{"compound": "Fe₂PdS₄", "space_group": "P2/c, No. 13", "method": "r2SCAN+rVV10", "E_f [eV atom⁻¹]": -0.42}
{"compound": "CuO₂", "space_group": "Pnnm, No. 58", "method": "r2SCAN+U", "incompressibility [GPa]": 116}
{"compound": "Sr₇Sc₆TiO₁₈(404̄1)", "space_group": "R3̄, No. 148", "method": "r²SCAN", "specific surface energy [J m⁻²]": 1.22}
{"compound": "Sr₂DyOsO₆(311̄)", "space_group": "C2/m, No. 12", "method": "r²SCAN", "specific surface energy [J m⁻²]": 1.36}
{"compound": "CsPt2Al", "space_group": "I-42d", "system": "(100) surface", "method": "r²SCAN", "remark": "perhaps lowered by a distortion", "specific surface energy [J m⁻²]": 0.07}
{"compound": "MgVSiO₄", "space_group": "Pnma, No. 62", "method": "HSE06", "theoretical band-gap energy [eV]": 3.56}
{"compound": "Ir₂MoO₇", "space_group": "P4₂/mmc, No. 131", "method": "r2SCAN+rVV10", "average volume per atom [Å³/atom]": 12.5}
{"compound": "Sr₄Lu₃F₁₇", "space_group": "R3̄, No. 148", "method": "HSE06", "average volume per atom [Å³/atom]": 13.3}
{"compound": "Al₂W₃N₆", "space_group": "Cm, No. 8", "method": "a learned potential, at 300 K with vibrations, on a structure that the potential relaxed and DFT didn't", "vibrationally corrected equilibrium volume at 300 K (machine learning interatomic potential) [Å³/atom]": 9.77}
{"compound": "NiCu₄P₂", "space_group": "P4/mmm, No. 123", "method": "r2SCAN+rVV10", "E_f [eV atom⁻¹]": 0.03}
{"compound": "NiSc₂SbO₆", "space_group": "P1̄, No. 2", "method": "r2SCAN+U+rVV10", "calculated density [g/cm³]": 4.93, "signed distance to the hull of all other phases (positive above) [meV per atom]": 52}
{"compound": "CaZnSe₂", "space_group": "Pnma, No. 62", "method": "r²SCAN", "calculated density [g/cm³]": 4.20, "cohesive energy [eV atom⁻¹]": 3.60}
{"compound": "Hf₂W₃Mo₂Zn", "space_group": "P4/mmm, No. 123", "method": "r²SCAN", "modulus of elasticity in shear [GPa]": 102, "Young's modulus of elasticity [GPa]": 262}
{"compound": "CrSe", "space_group": "P4/nmm, No. 129", "method": "r2SCAN+rVV10", "net magnetic moment μ [Bohr magnetons per atom]": 0.00}
{"compound": "LiBO₂", "space_group": "I4̄2d, No. 122", "method": "r²SCAN", "average volume per atom [Å³/atom]": 7.1, "measured": "LiBO2 (P21/c): volume 9.26 Å³/atom (diffraction)"}
{"compound": "brownmillerite Ca₂Al₂O₅(011)", "method": "r²SCAN", "remark": "may be polar", "specific surface energy [J m⁻²]": 1.70}